vdW-DF-C09 gives orthorhombic Ge1 Hf1 Pd1 Si1 [Pmn2₁] (remark: doubtful: it includes the strain energy of another functional's geometry) a formation energy of -0.44 eV per atom. PBEsol predicts that tetragonal Li1 O4 Rb2 Tc1 [I4̄] has a lowest optical phonon at the zone centre (negative if imaginary) of 75.31 cm⁻¹. SevenNet-0 (machine-learned potential) gives PbWF6 [R-3] (remark: without LO-TO splitting) a highest zone-center phonon of 526 cm⁻¹. WC gives Al3TiRh4 [P4/mmm] a calculated band gap of 0.00 eV. B1WC predicts that monoclinic Hf1 Na2 S3 Se1 Zn1 [Cm] has a calculated band gap of 2.72 eV. rSCAN predicts that orthorhombic Al1 Mo1 Ti1 Zn1 [Pmmm] (remark: doubtful: it includes the strain energy of another functional's geometry) has a formation energy of -0.28 eV per atom. DSH gives tetragonal Bi1 Cd1 I1 O2 [I4mm] an onset of strong absorption (10 per μm) of 3.478 eV, a reflectance at 589 nm of 17.99 %, a refractive index at 589 nm of 2.473, an extinction coefficient at 589 nm of 0.000, a refractive index at 193 nm of 2.311 and an extinction coefficient at 193 nm of 1.313. rSCAN predicts that cubic Mo1 V1 [Pm3̄m] has a density of states within about 0.2 eV of the Fermi level of 0.673 states/eV per atom and a mean Fermi velocity of 6.711 10⁵ m/s. AM05 gives Lu2Si2O7 [C2/m] a volume of 12.6 Å³ per atom. Measurements on Lu2Si2O7 (C2/m) find a volume of 12.51 Å³/atom (293 K, diffraction). rVV10 gives monoclinic Al1 As1 Ga3 N3 [Pm] (remark: doubtful: it includes the strain energy of another functional's geometry) a formation energy of -0.33 eV per atom. HSE06+D3 gives stibnite antimony trisulfide a lowest optical phonon at the zone centre (negative if imaginary) of 18.76 cm⁻¹. r2SCAN predicts that orthorhombic B2 Ni1 Ti2 [Cmmm] has a formation energy of -0.81 eV per atom. PBEsol+DMFT gives monoclinic N3 Nb2 V4 [C2] a largest lasting moment of a d shell in the paramagnet of 0.178 μB, a largest instantaneous moment of a d shell of 1.820 μB and a mass enhancement of the quasiparticles of 1.275. HSE06 gives monoclinic PbO₂ (lead dioxide) [C2/m] a calculated band gap of 0.92 eV. In experiments on PbO2 (β, P42/mnm), the optical gap is 1.7 eV. PBEsol predicts that orthorhombic Ba1 Mg1 O2 [Cmcm] has a bulk modulus of 94 GPa. PBEsol predicts that monoclinic Hf1 N6 Ti2 Zn3 [C2/m] (remark: doubtful) has a hole mass (harmonic mean over directions) of 0.329 m_e. HSE06 predicts that tetragonal Au1 Co1 Rh2 [I4̄m2] has a magnetic moment of 1.13 μB per atom. PBEsol predicts that YSc2 [R-3m] has a formation energy of 0.03 eV per atom. HSE06 predicts that cubic Al1 O6 Ru1 Sr2 [Fm3̄m] (+1.5% equibiaxial strain in (001), other strain components zero) (remark: not the ground state) has a calculated band gap of 1.84 eV. HSE06 gives orthorhombic Al1 B4 N5 [Imm2] (+2% equibiaxial strain in (001), other strain components zero) a calculated smallest direct gap of 4.663 eV. PET-OMat-S (machine-learned potential) gives tetragonal Mo1 O6 Sc2 [I4̄2m] a volume of 12.4 Å³ per atom. r2SCAN gives tetragonal Zn1 Zr2 [I4/mmm] a volume of 20.4 Å³ per atom. r2SCAN predicts that rhombohedral Ga1 Sb3 Se4 Te2 [R3m] (+1.6% equibiaxial strain in (0001), other strain components zero) has a calculated smallest direct gap of 0.509 eV. LDA gives Heusler HfRh₂Al a formation energy of -1.01 eV per atom.